According to PBEsol, LiNbO3-type TiMnO<sub>3</sub> has a calculated widest DOS gap near the Fermi level E<sub>F</sub> of 0.853 eV and a calculated E<sub>LUMO</sub> − E<sub>HOMO</sub> of 0.853 eV. At the PET-OMat-S (machine-learned potential) level, the (001) face of rock-salt BiSc (11.9 Å slab) shows a surface energy γ of 0.5 J/m2. According to rev-vdW-DF2, Mn8Ru4SiGe3 in P-43m (remark: doubtful) has a magnetization M of 0.5 μ_B/atom. At the PBEsol level, Cs<sub>5</sub>Cl<sub>3</sub>Br<sub>2</sub> in Cmmm shows a unit-cell parameter a of 5.875 Å, a b-axis length of 29.26 Å and a cell length c of 4.146 Å. At the HSE06 level, chalcostibite-type CuSbSe<sub>2</sub> shows a calculated bandgap energy of 1.3 eV. As measured, it has a band gap of 1.09 eV. According to LDA, a B dopant on a C site (B<sub>C</sub>) (site 3 of 3) in SnSi<sub>4</sub>C<sub>5</sub> in I-4m2 (x_B = 10%) (remark: doubtful) has a M<sub>tot</sub> per cell of 0.378 μB and a maximum local spin moment of 0.108 μB. According to r2SCAN, a Si dopant on a Ga site (Si<sub>Ga</sub>) in Al<sub>2</sub>GaAs<sub>3</sub> in P3m1 (x_Si = 11.1%) has a unit-cell parameter a of 4.019 Å, a cell length c of 9.790 Å, a ⟨d⟩ from the doped site to its 4 NNs of 2.409 Å and a ΔV<sub>atom</sub>/V<sub>atom</sub> of -0.054 %. At the TPSS level, a C dopant on a N site (C<sub>N</sub>) (next to 4 Hf and 2 Zr) in Zr<sub>2</sub>HfN<sub>3</sub> in I4/mmm (x_C = 16.7%) shows a mean density of states in a window of roughly ±0.4 eV centred on E<sub>F</sub> of 0.289 states/eV per atom. At the PBE level, a neutral Au vacancy in MnAu2Al in Fm-3m (32-atom cell) shows a mean density of states in a window of roughly ±0.4 eV centred on E<sub>F</sub> of 0.419 states/eV per atom, a spin polarization near E<sub>F</sub> of -27.07 %, a M<sub>tot</sub> per cell of 31.34 μB and a maximum local spin moment of 3.804 μB. At the PBE level, the (10-10) face of anti-NiAs-type NbN (10.3 Å slab) shows a mean NN distance of 2.171 Å, a film thickness t from the outermost nuclear positions of 9.084 Å and a shortest interatomic contact of 2.135 Å. According to PBEsol, a Ga dopant on a Sn site (Ga<sub>Sn</sub>) in SnSi<sub>2</sub>C<sub>3</sub> in P3m1 (site fraction 1/4) has a calculated widest DOS gap near the Fermi level E<sub>F</sub> of 0.540 eV and a calculated E<sub>LUMO</sub> − E<sub>HOMO</sub> of 0.000 eV. According to RPBE+D3, the (11-20) surface of MgCdSTe in R3m (4.3 Å film) (remark: doubtful: it includes the strain energy of another functional's geometry) has a surface energy γ of 0.4 J/m2. According to PBE+D3(BJ), the (010) face of Zn<sub>2</sub>Ba<sub>3</sub>As<sub>4</sub> in C2/m (9.0 Å slab) has an E<sub>vac</sub> − E<sub>VBM</sub> of 3.0 eV. According to r2SCAN, the (11-20) face of PdCo<sub>2</sub> in P-3m1 (6.6 Å slab) has a WF of 4.5 eV. According to LDA, the neutral vacancy (v<sub>Ir</sub>) in Ir (36-atom supercell, referenced to the pure elements) (remark: doubtful: it includes the strain energy of another functional's geometry) has an E<sub>f</sub> of 2.8 eV. When Ir (Fm-3m) is measured, the vacancy formation energy is 1.97 eV. At the AM05 level, cubic diamond (C) shows a calculated bandgap energy of 4.0 eV. When it is measured, the band gap is 5.6 eV (diamond, 300 K). According to PBEsol, a free-standing 2D crystal of ZrHfP<sub>2</sub>ICl has a mixing energy relative to isostructural HfZrP<sub>2</sub>Cl<sub>2</sub> and HfZrP<sub>2</sub>I<sub>2</sub> sheets of 1.329 meV atom⁻¹. According to r2SCAN, the (100) face of Cd<sub>3</sub>S<sub>2</sub>Se in Imm2 (8.4 Å slab) has a calculated bandgap energy of 2.0 eV. At the r2SCAN level, a neutral F interstitial in CsRbNi2Cl6 in P-6m2 (30-atom cell, from the pure elements) shows an E<sub>f</sub> of -0.3 eV. At the PBE level, MnNaF<sub>4</sub> in P2<sub>1</sub>/c shows a maximum local spin moment of 3.643 μB. As measured, it has an ordered moment of 3.52 μB (for Mn, 4 K, neutron powder diffraction). According to HSE06@PBE, the (11-20) face of ZnCd<sub>2</sub>SeTe<sub>2</sub> in P3m1 (6.6 Å slab) has a calculated E<sub>g</sub>^dir of 2.253 eV. According to PBE, NaGeN in P6<sub>3</sub>mc has a volume per atom of 15 Å3/atom. According to PBE, a neutral H interstitial in Hf5CN4 in I4/m (30-atom cell) has a max. displacement of host atoms of 0.137 Å. At the optB88-vdW level, Mn<sub>3</sub>MgLi<sub>2</sub>O<sub>8</sub> in R-3m shows a maximum local spin moment of 2.714 μB. In the lab, Mn3MgLi2O8 (cation-ordered cubic spinel, P4332) shows an ordered moment of 3 μB (powder, for Mn, 1.8 K, SQUID magnetisation isotherm up to 7 T).